Task: estimate the mBJ result for AlGa3In2P6 (Cm, monoclinic).
Answer: directional harmonic mean hole mass ⟨1/m_h*⟩⁻¹ 0.377 mₑ

Task: estimate the GGA-PBE result for AlB2-type ZrB2.
Answer: lowest zone-center optical phonon frequency (negative if imaginary) 448.4 cm-1

Task: estimate the PET-OMAD-S (machine-learned potential) result for Pd3Mo2 (Cmcm, orthorhombic).
Answer: Θ_D (elastic) 384.5 K

Task: estimate the SevenNet-l3i5 (machine-learned potential) result for InBi (P4/nmm).
Answer: ΔE_f -0.01 eV/atom

Task: estimate the PBE+U result for Sb4FeAl7O18 (P2).
Answer: lattice parameter along the a axis 7.898 Å, unit-cell edge length b 5.798 Å, unit-cell edge length c 8.091 Å and β angle of the conventional unit cell 90.20 °

Q: What does GGA-PBE give for HgSe2 (Pa-3, cubic)?
A: The cell volume per atom is 27.0 Å³/atom.

Task: estimate the GGA-PBEsol result for TiNbO4 (P-4m2) (at 6 GPa).
Answer: lattice parameter along the a axis 3.424 Å, unit-cell edge length c 4.979 Å, ρ 5.824 g/cc, mean nearest-neighbour (NN) spacing 1.958 Å, shortest Ti–X distance (X in the first shell) 1.957 Å and longest center-to-vertex distance in the Ti coordination polyhedron 1.957 Å

Task: estimate the GGA-PBEsol result for AlRuLa2O6 (Fm-3m, cubic) (remark: doubtful).
Answer: near-E_F spin polarization -26.16 % and max. atomic spin moment m_s 0.440 μB

Q: What does GGA-PBE give for tetragonal SrZrO3 (I4/mcm) (+0.8% uniaxial strain along [001])?
A: The average electron effective mass is 0.70 mₑ.

Q: What does DFT-LDA give for TiMnO4 (Cmmm, orthorhombic) (biaxial ε_∥ = +2.4%, (100) plane)?
A: The lattice parameter along the a axis is 6.222 Å, the unit-cell edge length b is 6.485 Å, the unit-cell edge length c is 2.933 Å, the ρ is 4.681 g/cc, the mean nearest-neighbour (NN) spacing is 1.890 Å and the shortest O–X distance (X in the first shell) is 1.870 Å.

Q: What does PBE+D3(BJ) give for W3NbSe6Te2 (Pm, monoclinic)?
A: The ΔE_f is -0.50 eV/atom.

Q: What does GGA-PBE give for ordered Cd0.25Zn0.75S0.25Se0.75 (R3m, rhombohedral)?
A: The cell volume per atom is 24.1 Å³/atom.

Task: estimate the GGA-PBEsol result for In5N2P2As (I-4m2, tetragonal).
Answer: cell volume per atom 21.5 Å³/atom

Q: What does DFT-LDA give for SnO2 (P-3m1, trigonal)?
A: The cell volume per atom is 12.9 Å³/atom.
In experiments on SnO2 (P42/mnm), the volume is 11.97 Å³/atom (diffraction).

Task: estimate the GGA-PBE result for TiCo2Hg (Fm-3m) (remark: doubtful).
Answer: D(E) averaged from about 0.2 eV below to about 0.2 eV above E_F 0.407 states/eV per atom

Q: What does GGA-PBE give for alpha-GeTe (R3m, rhombohedral) (biaxial ε_∥ = +1.5%, (0001) plane)?
A: The lowest zone-center optical phonon frequency (negative if imaginary) is 74.67 cm-1.

Q: What does GGA-PBEsol give for ordered Ta1.5Nb0.5O5 (Cm, monoclinic) (biaxial ε_∥ = +0.75%, (100) plane)?
A: The calculated E_g is 1.87 eV.

Task: estimate the WC result for AuCu3-type In3Sc (Pm-3m, cubic) (remark: doubtful).
Answer: mean Fermi speed 5.742 10⁵ m/s

Q: What does GGA-PBE give for Cr2CaGe2 (Fddd, orthorhombic)?
A: The cell volume per atom is 19.8 Å³/atom.

Task: estimate the DFT-LDA result for ZrSe2 (I4_1/amd, tetragonal) (remark: doubtful: it includes the strain energy of another functional's geometry).
Answer: ΔE_f -1.21 eV/atom

Task: estimate the vdW-DF-C09 result for ordered NbS1.5Se0.5 (P3m1, trigonal).
Answer: cell volume per atom 19.5 Å³/atom

Q: What does DFT-LDA give for TiW3 (P2/m) (+1.5% uniaxial strain along [001], other dimensions held)?
A: The mean nearest-neighbour (NN) spacing is 2.700 Å, the shortest Ti–X distance (X in the first shell) is 2.711 Å and the longest center-to-vertex distance in the Ti coordination polyhedron is 2.729 Å.

Q: What does GGA-PBEsol give for an ultrathin sheet of HSnPO3?
A: The electron affinity (EA) is 2.02 eV.

Task: estimate the GGA-PBE result for Nb2CuCo (P4/mmm).
Answer: cell volume per atom 14.7 Å³/atom

Q: What does DFT-LDA give for ordered CdS0.5Te0.5 (P-4m2, tetragonal) (biaxial ε_∥ = +1%, (110) plane) (remark: without LO-TO splitting)?
A: The maximum zone-center phonon frequency (no LO-TO splitting) is 268 cm-1.

Task: estimate the GW (G0W0 from PBE) result for Mg2CaSb2 (P-3m1, trigonal) (-1.2% uniaxial strain parallel to [1-100]).
Answer: calculated direct gap E_g,dir 2.109 eV

Q: What does GGA-PBEsol give for NiRu (R-3m, rhombohedral)?
A: The cell volume per atom is 12.0 Å³/atom.

Task: estimate the SevenNet-l3i5 (machine-learned potential) result for zinc-blende InP (F-43m).
Answer: bulk elastic modulus 64 GPa
In experiments on it, the bulk modulus is 72.3 GPa (zincblende).

Task: estimate the WC result for LuLaO3 (P3m1, trigonal) ([0001] axis strained by +1.6%, remaining dimensions unchanged).
Answer: calculated E_g 4.01 eV
In experiments on unstrained LuLaO3 (perovskite, Pnma), the optical gap is 5.6 eV.

Task: estimate the PET-OMat-S+D3(BJ) (machine-learned potential) result for B3 AlP (in the GaP lattice).
Answer: isotropic shear modulus μ (Hill approximation) 47.50 GPa, modulus of elasticity (Hill average) 121.1 GPa, single-crystal elastic constant C11 131.7 GPa, single-crystal elastic constant C12 68.35 GPa, single-crystal elastic constant C44 62.35 GPa and Poisson's ratio ν_H in the Hill approximation 0.274

Task: estimate the DFT-LDA result for WMoO6 (Pm).
Answer: ΔE_f -2.36 eV/atom

Task: estimate the GGA-PBEsol result for AlB2-type VB2 (-1.6% uniaxial strain parallel to [1-100]).
Answer: lowest zone-center optical phonon frequency (negative if imaginary) 477.1 cm-1